- NbMoCu3Al3 [#6]: PET-MAD-S 1.6 (machine-learned potential) ΔEf -0.04 eV per atom
- CsGe3P3 [#26]: DFT (LDA) ΔEf -0.21 eV per atom
- HgCoF4 [Pbcn]: PBE+U ΔEf -1.96 eV per atom
- Sr5Si3 [I4/mcm]: MS2 (remark: doubtful: it includes the strain energy of another functional's geometry) ΔEf -0.39 eV per atom [experiment: formation enthalpy = -350 kJ/mol (powder, 298 K, Knudsen effusion mass spectrometry and weight loss)]
- spinel cadmium aluminum selenide: MACE-MPA-0 (machine-learned potential) ΔEf -0.78 eV per atom
- MgSnO2 [#99]: PBE+D3(BJ) ΔEf -1.81 eV per atom
- Er2TcCo3 [#194]: DFT-PBE ΔEf -0.20 eV per atom
- NbSiCSn [#156]: DFT-PBE ΔEf 0.52 eV per atom